Calculated properties

1. MgSc<sub>3</sub>N in #221: HSE06 DOS within ~0.2 eV of E<sub>F</sub> 0.538 states/eV per atom
2. SrGa2Ge2 in P-3m1: r²SCAN DOS within ~0.2 eV of E<sub>F</sub> 0.150 states/eV per atom, unscreened plasma energy averaged over polarisation directions 2.446 eV, unscreened plasma energy in the basal plane 2.694 eV, ħω_p,c 1.854 eV, orientation-averaged ρλ product 53.51 10⁻¹⁶ Ω m², basal-plane resistivity scaling figure of merit (ρ<sub>0λ</sub>) 46.12 10⁻¹⁶ Ω m²
3. Ti<sub>3</sub>S<sub>5</sub>Se in #8: rev-vdW-DF2 DOS within ~0.2 eV of E<sub>F</sub> 0.172 states/eV per atom
4. La<sub>3</sub>CoSn in #221, (111)-plane biaxial strain: +1.6%: OFR2 DOS within ~0.2 eV of E<sub>F</sub> 0.728 states/eV per atom, E(ε) − E(0) 4.624 meV atom⁻¹, mean in-plane normal stress in the tension-positive convention 1.701 GPa
5. TaPd<sub>2</sub>Al in #123: HSE06 DOS within ~0.2 eV of E<sub>F</sub> 0.469 states/eV per atom, average Fermi velocity 6.524 10⁵ m/s, Hill shear modulus 76.10 GPa, E<sub>Hill</sub> 202.0 GPa, elastic constant C<sub>11</sub> 269.9 GPa, elastic constant C<sub>12</sub> 140.7 GPa
6. AgCdBi in #12, with the lattice vectors of AgZnBi: r²SCAN DOS within ~0.2 eV of E<sub>F</sub> 0.269 states/eV per atom
7. Cu<sub>3</sub>Ag in #139: r²SCAN DOS within ~0.2 eV of E<sub>F</sub> 0.278 states/eV per atom, average Fermi velocity 11.52 10⁵ m/s, unscreened plasma energy averaged over polarisation directions 9.020 eV, unscreened plasma energy in the basal plane 8.944 eV, ħω_p,c 9.170 eV, orientation-averaged ρλ product 7.351 10⁻¹⁶ Ω m²
8. Ag<sub>5</sub>Sn in #189, (0001)-plane biaxial strain: -2%: PBEsol DOS within ~0.2 eV of E<sub>F</sub> 0.294 states/eV per atom, mean in-plane normal stress in the tension-positive convention -4.568 GPa
9. HfTaNi<sub>4</sub>Si<sub>4</sub> in #65, external pressure of 15 GPa: HSE06 DOS within ~0.2 eV of E<sub>F</sub> 0.326 states/eV per atom
10. GaAl<sub>3</sub>N<sub>3</sub>As in #8: LAK DOS within ~0.2 eV of E<sub>F</sub> 0.061 states/eV per atom
11. Hf<sub>2</sub>TiTe<sub>6</sub> in #164, (0001)-plane biaxial strain: +2%: r²SCAN+D3(BJ) DOS within ~0.2 eV of E<sub>F</sub> 0.275 states/eV per atom, E(ε) − E(0) 6.731 meV atom⁻¹, mean in-plane normal stress in the tension-positive convention 1.703 GPa
12. cobalt monosilicide (CoSi) in #62, (001)-plane biaxial strain: +1.2%: LDA (VWN) DOS within ~0.2 eV of E<sub>F</sub> 0.642 states/eV per atom
13. Ti2Zn2Sn in Cmmm, on the lattice of Sc2Zn2Sn: vdW-DF3-opt1 DOS within ~0.2 eV of E<sub>F</sub> 0.792 states/eV per atom
14. AlB2-type calcium disilicide, external pressure of 2.5 GPa: HSE06 DOS within ~0.2 eV of E<sub>F</sub> 0.456 states/eV per atom, average Fermi velocity 6.816 10⁵ m/s
15. VPt<sub>2</sub>Se<sub>4</sub>Te<sub>2</sub> in #12: SCAN+rVV10 DOS within ~0.2 eV of E<sub>F</sub> 0.267 states/eV per atom, spin polarization near E<sub>F</sub> 21.30 %, max. atomic spin moment m<sub>s</sub> 1.817 Bohr magnetons
16. Rb<sub>2</sub>NaMgF<sub>6</sub> in #225: vdW-DF-cx (remark: doubtful: the average over energy may be far from the value at the Fermi level itself, and can even change the other way) DOS within ~0.2 eV of E<sub>F</sub> 1.645 states/eV per atom
17. Ta<sub>4</sub>GaC<sub>2</sub>As in #187: SCAN DOS within ~0.2 eV of E<sub>F</sub> 0.284 states/eV per atom
18. MgAgAl<sub>4</sub> in #12, (001)-plane biaxial strain: +1.6%: SCAN DOS within ~0.2 eV of E<sub>F</sub> 0.357 states/eV per atom
19. Mg<sub>2</sub>LaPt<sub>2</sub> in #139: LDA DOS within ~0.2 eV of E<sub>F</sub> 0.448 states/eV per atom
20. Lu<sub>4</sub>SnC<sub>2</sub>Bi in #187: r²SCAN DOS within ~0.2 eV of E<sub>F</sub> 0.312 states/eV per atom, Hill shear modulus 56.29 GPa, E<sub>Hill</sub> 140.2 GPa, elastic constant C<sub>11</sub> 168.3 GPa, elastic constant C<sub>12</sub> 51.51 GPa, elastic constant C<sub>13</sub> 53.00 GPa
21. Ba2NiAgAs2 in P-6m2: optB86b-vdW DOS within ~0.2 eV of E<sub>F</sub> 0.651 states/eV per atom
22. triiron silicide (Fe<sub>3</sub>Si) in #225, -2.4% strain along [001], no Poisson relaxation: r²SCAN DOS within ~0.2 eV of E<sub>F</sub> 0.700 states/eV per atom, average Fermi velocity 4.129 10⁵ m/s, spin polarization near E<sub>F</sub> -38.53 %, max. atomic spin moment m<sub>s</sub> 2.640 Bohr magnetons, uniaxial stress σ (positive in tension) -5.401 GPa [experiment: unstrained Fe3Si (Fm-3m): ordered moment = 1.2 μB (for Fe)]
23. Ta2MoIr in P4/mmm, on the lattice of Ta2MoCo: HSE06 DOS within ~0.2 eV of E<sub>F</sub> 0.472 states/eV per atom, average Fermi velocity 5.583 10⁵ m/s
24. VNi<sub>2</sub> in #63: r²SCAN DOS within ~0.2 eV of E<sub>F</sub> 0.684 states/eV per atom, spin polarization near E<sub>F</sub> 0.32 %, max. atomic spin moment m<sub>s</sub> 0.510 Bohr magnetons